Within PW91, SnBi$_2$S$_2$Te$_2$ in I$\bar{4}$m2 is found to have a calculated energy band gap of 0.00 eV. Ga$_2$AlN$_3$ in P3m1 (+3% biaxial strain in the (0001) plane, other dimensions held) was studied in GGA-PBEsol, where its calculated energy band gap equals 1.87 eV. As measured, Ga2AlN3 (alloy, P63mc) has a band gap of 4.09 eV (film, photoluminescence peak). orthorhombic tridymite (SiO2) in C2221 (+2.4% biaxial strain in the (001) plane, other dimensions held) was studied in HSE06@PBE, where its calculated energy band gap equals 7.25 eV. Experiment gives unstrained SiO2 (quartz, P3121) a band gap of 9.3 eV (single crystal, 298 K, indirect). Within r2SCAN meta-GGA, Ni$_6$MoSi$_6$ in P6/mmm (+2.4% biaxial strain in the (0001) plane) is found to have a calculated energy band gap of 0.00 eV. Within HSE06@PBE, ZnO is found to have a calculated energy band gap of 2.45 eV. In the lab, ZnO (P63mc) shows a band gap of 3.2 eV (wurtzite). InGaO$_3$ in C2/m was studied in HSE06@PBE, where its calculated energy band gap equals 3.03 eV. As measured, it has a band gap of 3.3 eV (β-Ga2O3 type, approximate). HgMnSSe in Cm was studied in DFT-LDA, where its calculated energy band gap equals 0.00 eV. MgF$_2$ in P$\bar{3}$m1 was studied in GW (G0W0 from PBE), where its calculated energy band gap equals 11.02 eV. In experiments on MgF2 (P42/mnm), the band gap is 12.0 eV. Within PBEsol+U, Li$_2$MnSiO$_4$ in Fmm2 is found to have a calculated energy band gap of 2.71 eV. Within HSEsol, ZnCd$_5$Te$_6$ in P31m (-1% biaxial strain in the (0001) plane) is found to have a calculated energy band gap of 1.43 eV. Within optB88-vdW, WTi$_3$Si$_4$ in Pmm2 (-3% uniaxial strain along [001]) is found to have a calculated energy band gap of 0.00 eV. Li2HfMoO6 in R3 was studied in SCAN, where its calculated energy band gap equals 2.78 eV. Mo6TlS8 in R-3 was studied in SCAN, where its calculated energy band gap equals 0.00 eV. In the lab, it shows a band gap of 0 eV (Mo6PbS8 type, a metal, no gap). Within revPBE+D3(BJ), In$_5$P$_4$Sb in I$\bar{4}$m2 (+2% uniaxial strain along [100], other dimensions held) (remark: doubtful: so small a gap may close between the k-points) is found to have a calculated energy band gap of 0.10 eV. Within GGA-PBEsol, WMoSe$_4$ in P$\bar{6}$m2 is found to have a calculated energy band gap of 0.75 eV. As measured, Mo0.5W0.5Se2 (monolayer, P63/mmc) has an optical gap of 1.63 eV (monolayer, 12 K, photoluminescence). MgO in P6$_3$mc was studied in HSE06 hybrid DFT, where its calculated energy band gap equals 5.06 eV. Experimentally, MgO (Fm-3m) has a band gap of 7.8 eV (direct). A nanosheet of ZrSnS$_4$ was studied in HSE03, where its calculated energy band gap equals 0.90 eV. Fe$_2$SSe in P2$_1$/m (-2% uniaxial strain along [100]) was studied in GGA-PBE, where its calculated energy band gap equals 0.00 eV. Within PBE+D3, MgZnPF in P$\bar{6}$m2 is found to have a calculated energy band gap of 0.32 eV. Ti$_2$O$_3$ in R$\bar{3}$m (at 6 GPa) was studied in B3PW91 (remark: doubtful: the step to a band edge, which was taken from another method's bands, may not hold here), where its calculated energy band gap equals 2.23 eV. In the lab, Ti2O3 (corundum) at ambient pressure shows a band gap of 0.1 eV (approximate, low-temperature semiconducting phase). monoclinic Se in P2$_1$/c was studied in PBE0@PBE, where its calculated energy band gap equals 2.66 eV. Experimentally, it has a band gap of 1.74 eV (β). Pb$_2$ZrTiO$_6$ in P4mm was studied in GW (G0W0 from PBE), where its calculated energy band gap equals 3.56 eV. SnSi3O8 in P-4m2 was studied in PBE0@PBE, where its calculated energy band gap equals 6.30 eV. Within GGA-PBE, RbHg$_2$AsSe in I$\bar{4}$m2 is found to have a calculated energy band gap of 0.00 eV.